Calculations on Ca2Pd2Bi3 [C2/m] with r²SCAN+rVV10 yield an average volume per atom of 25.4 Å³ per atom.

With r2SCAN, we obtain for PdAu₂Zn₇ [No. 156] an average volume per atom of 16.1 Å³ per atom.

Calculations on NbRh₃Sn₂ [No. 74] with r2SCAN yield an average volume per atom of 16.4 Å³ per atom.

Calculations on Ag₉Si₂O₈(NO₃) [No. 1] with r2SCAN yield an average volume per atom of 13.9 Å³ per atom.

Calculations on ZrMnP [No. 189] with r2SCAN yield an average volume per atom of 15.3 Å³ per atom.

With r2SCAN, we obtain for ScZr₄ [No. 87] an average volume per atom of 23.4 Å³ per atom.

With r2SCAN, we obtain for SrCoNi [No. 74] an average volume per atom of 17.4 Å³ per atom.

With r²SCAN+rVV10, we obtain for K3PmTb2Te6 [C2/m] an average volume per atom of 35.5 Å³ per atom.

Calculations on Sc₂ZrNiCu₂Al₃ [No. 38] with r2SCAN yield an average volume per atom of 16.3 Å³ per atom.

Experiment gives CePtSi2 (Cmcm) a volume of 18.99 Å³/atom (diffraction). Calculations on CePtSi₂ [No. 63] with r2SCAN yield an average volume per atom of 19.0 Å³ per atom.

Calculations on Sc₃Ni₇Cu₂ [No. 166] with r2SCAN yield an average volume per atom of 13.1 Å³ per atom.

Calculations on CuZn(SO₄)₂ [No. 14] with r²SCAN+U yield an average volume per atom of 11.5 Å³ per atom.

With r2SCAN, we obtain for Ag₂In₄Sn [No. 8] an average volume per atom of 25.1 Å³ per atom.

With r2SCAN, we obtain for Sr₃Rh₂Zn₂ [No. 57] an average volume per atom of 24.7 Å³ per atom.

With r²SCAN+U, we obtain for SrV₂F₆ [No. 162] an average volume per atom of 14.8 Å³ per atom.

With r2SCAN, we obtain for La₃SbO₇ [No. 2] an average volume per atom of 15.3 Å³ per atom.